Simulation summary

compound & symmetry & case & theory & mean atomic volume [Å3/atom] & measured \\
\hline
cubic TiS2 & Fd-3m & -0.8% uniaxial strain along [001] & WC & 18.5 & unstrained TiS2 (C2/m): volume = 39.12 Å³/atom (diffraction) \\
monoclinic Ge₂H₁₂B₂N₂ & P2₁/c, #14 & - & r2SCAN+rVV10 & 9.4 & - \\
CsLi2Cl3 & P-4m2 & - & AM05 & 26.1 & - \\
4Hb-TaSe₂ & - & -2.4% biaxial strain in the (10-10) plane & r2SCAN+D3(BJ) & 21.0 & unstrained TaSe2 (P63/mmc): volume = 21.75 Å³/atom (diffraction) \\
tetragonal Ta-Nb-Au-Zn compound TaNbAu₆Zn₄ & P4/mmm, #123 & at 10 GPa & DFT-r2SCAN & 15.4 & - \\
PbCd2ZnSe4 & P1 & P1 order with 58% unlike pairs & PET-OMat-S+D3(BJ) (machine-learned potential) & 27.1 & - \\
rhombohedral In₄Si₃GeO₁₄ & R-3m, #166 & - & DFT-r2SCAN & 9.8 & - \\
CoAg & R-3m & spins alternating (10-11) planes & DFT-PBEsol & 13.7 & - \\